Calculated properties

Within r2SCAN+U and HSE06, FeO4V-IV is found to have an optical dielectric constant of 7.09, a lattice contribution to the permittivity ε_latt of 30.2, an optical refractive index of 2.66, a Δn of 0.365, a reflectance R (hν < Eg) of 0.206 and an electronic polarizability of 9.52 Å³ per formula unit.

Within r2SCAN, fresnoite (Ba2O8Si2Ti) is found to have a highest linear electro-optical (Pockels) coefficient of 4.85 pm/V, a maximum electro-optic figure of merit n³r of 27.1 pm/V and a highest n³r normalized by the relative permittivity in the field direction of 2.08 pm/V.

CaZrSi2O7 (C2) (at 300 K) was studied in r2SCAN, where its 50% quantile of the κL-weighted phonon frequency distribution equals 95 cm^-1 and its 90% quantile of the κL-weighted phonon frequency distribution equals 357 cm^-1.

Within r2SCAN+rVV10, Ba2BeP2 (Ibam) (at 300 K) is found to have a phonon thermal conductivity in the a direction inside one 100 nm grain of 1.9 W/m-K, a b-axis κph within one 100 nm crystallite of 1.5 W/m-K and an intragrain lattice thermal conductivity along c for a grain size of 100 nm of 3.1 W/m-K.

Sr2Pt3O8 (C2/m) was studied in r2SCAN with spin–orbit coupling (remark: The undoped crystal's own electrons and holes change the coefficient by 10 μV/K or more up to 10¹⁸ per cm³ at 900 K, and the second set's often at heavier doping and lower temperature too. Those values hang on the gap, and on giving electrons and holes the same relaxation time. r2SCAN usually makes a gap too narrow. HSE06 gives these bands a gap of 2.90 eV), where its intrinsic conductivity normalised by the relaxation time τ at 900 K equals 0.0010 ×10¹⁸ per Ω m s.

γ-Cl2Pd was studied in r2SCAN+rVV10, where its atomic volume equals 21.7 Å³/atom. When Cl2Pd (Pnnm) is measured, the volume is 23.33 Å³/atom (diffraction).

Within r2SCAN with spin–orbit coupling, p-type transport in F6O4PbZr3 (Fm-3m) is found to have a S at carrier concentration 1e+18 cm⁻³ and T = 300 K of 478 μV K⁻¹, a S at carrier concentration 1e+19 cm⁻³ and T = 300 K of 283 μV K⁻¹, a S at carrier concentration 1e+20 cm⁻³ and T = 300 K of 108 μV K⁻¹ and a S at carrier concentration 1e+21 cm⁻³ and T = 300 K of 27 μV K⁻¹.

CuLu2O14S2Te2 (P-1) was studied in r2SCAN, where its averaged Lu self-IFC equals 234 N/m, its averaged Cu self-IFC equals 214 N/m, its averaged Te self-IFC equals 464 N/m, its averaged S self-IFC equals 1232 N/m and its averaged O self-IFC equals 306 N/m.